First-principles data

Y2O2Te [I4/mmm, No. 139], (001) plane strained biaxially by +2% by r²SCAN → hole mass (harmonic mean over directions) 0.461 m_e, energy relative to the unstrained cell 9.813 meV/atom, mean in-plane stress, positive in tension 4.011 GPa
ordered Cd0.5Mg0.5S [P-6m2, No. 187] by rev-vdW-DF2 → volume 26.6 Å³ per atom
layered hexagonal AlN by GGA-PBE → energy relative to the wurtzite structure 118.6 meV/atom
Na2TaNbO6 [Pm, No. 6] by HSE06@PBE → calculated band gap 4.03 eV
CuGaSSe [Pmm2] by PBE+D3 → calculated band gap 0.00 eV [observed: CuGaSSe (I-42d): optical gap = 1.92 eV (temperature not clearly stated, probably 77 K, absorption)]
GeSc2Te4 [I-4m2, No. 119] by SevenNet-0 (machine-learned potential) → lowest optical phonon at the zone centre (negative if imaginary) 17.02 cm⁻¹
As2GaAl2N5 [R3m] by GGA-PBEsol → density 4.421 g/cm³, mean distance to the nearest neighbour 1.931 Å, lattice constant a 3.126 Å, lattice constant c 45.75 Å, mean distance from the As site to its 4 nearest neighbours 2.278 Å
V2W3N5 [P-6m2], +2.4% uniaxial strain along [0001], other dimensions held by GGA-PBE → density of states within about 0.2 eV of the Fermi level 0.382 states/eV per atom, energy relative to the unstrained cell 12.38 meV/atom, uniaxial stress, positive in tension 16.94 GPa
Cs3Sr [Pm-3m, No. 221], with the lattice vectors of Rb3Sr by r²SCAN → bulk modulus 5 GPa
t-HfO2, (100) plane strained biaxially by -2.4% by PET-MAD-S 1.6 (machine-learned potential) → volume 10.8 Å³ per atom [observed: unstrained HfO2 (P21/c): volume = 11.53 Å³/atom (diffraction)]
InGa3Al2N6 [Cm, No. 8], +1% [010] uniaxial strain by r²SCAN → volume 11.7 Å³ per atom
WSiC2 [P6_3mc, No. 186], -3% (0001) biaxial strain, out-of-plane dimension fixed by GGA-PBE → density of states within about 0.2 eV of the Fermi level 0.440 states/eV per atom, energy relative to the unstrained cell 38.89 meV/atom, mean in-plane stress, positive in tension -18.51 GPa
Sn [Ia-3, No. 206] by GFN1-xTB (tight binding) → volume 30.0 Å³ per atom [observed: Sn (I41/amd): volume = 27.06 Å³/atom (298 K, diffraction)]
B2 NiAl [Pm-3m, No. 221] by GGA-PBEsol → elastic constant C44 128.2 GPa, Poisson's ratio (Hill average) 0.302, longitudinal speed of sound in a polycrystal 6.778 km/s, transverse speed of sound in a polycrystal 3.611 km/s, elastic Debye temperature 528.6 K [observed: C44 = 112.1 GPa (single crystal), Poisson's ratio = 0.31 (single crystal, aggregate average of measured single-crystal constants)]
ScBSb2 [Amm2, No. 38] by GGA-PBEsol → volume 20.6 Å³ per atom
δ-WN by optB88-vdW → density of states within about 0.2 eV of the Fermi level 0.529 states/eV per atom, mean Fermi velocity 6.858 10⁵ m/s, energy relative to the wurtzite structure -0.92 meV/atom
SiO2 [C2221] by r²SCAN (remark: doubtful) → hole mass (harmonic mean over directions) 2.609 m_e
ordered AlAs0.25Sb0.75 [Amm2, No. 38] by r²SCAN → mean electron mass 0.15 electron masses
zinc-blende AlP [F-43m] by r²SCAN → hole mass (harmonic mean over directions) 0.359 m_e
CoPt2Al2 [Imm2], on the lattice of CoNi2Al2 by GGA-PBEsol → density of states within about 0.2 eV of the Fermi level 0.538 states/eV per atom
SiSn [P3m1] by r²SCAN (remark: doubtful: it includes the strain energy of another functional's geometry) → energy of formation 0.20 eV per atom
Al2GaN2As [P3m1, No. 156] by HSE → calculated band gap 0.00 eV
Fe4CoPt3 [I4/mmm, No. 139], (001) plane strained biaxially by -1.2% by GGA-PBE → strain normal to the (001) plane 1.377 %
SrZrO3 [P4mm] by r²SCAN (remark: doubtful) → mean distance from the Sr site to its 4 nearest neighbours 2.717 Å
NaCl-type SnS by GGA-PBEsol → volume 23.6 Å³ per atom [observed: volume = 24.39 Å³/atom (diffraction)]
Ga3AlP3Sb [Amm2] by LDA → energy of formation -0.32 eV per atom
Pt6InBi [P4/mmm, No. 123] by vdW-DF-cx → density of states within about 0.2 eV of the Fermi level 0.448 states/eV per atom
trigonal Se [P3221], at 6 GPa by PBE+D3(BJ) → volume 21.1 Å³ per atom [observed: Se (P3221) at ambient pressure: volume = 27.10 Å³/atom (diffraction)]
CdCuSSe [P3m1], at 4 GPa by r²SCAN → volume 21.0 Å³ per atom
AlGaPN [Pm] by GGA-PBEsol → bulk modulus 120 GPa
LiScAs2O7 [C2, No. 5] by GGA-PBE → lowest optical phonon at the zone centre (negative if imaginary) -36.73 cm⁻¹, mean electronic relative permittivity 3.492, long-wavelength refractive index (mean over directions) 1.869
TiSnSSe3, atomically thin sheet, uniaxially strained by +2% along a shortest lattice vector by PET-OMAD-S (machine-learned potential) → energy relative to the unstrained cell 2.557 meV/atom, uniaxial stress, positive in tension 1.049 N/m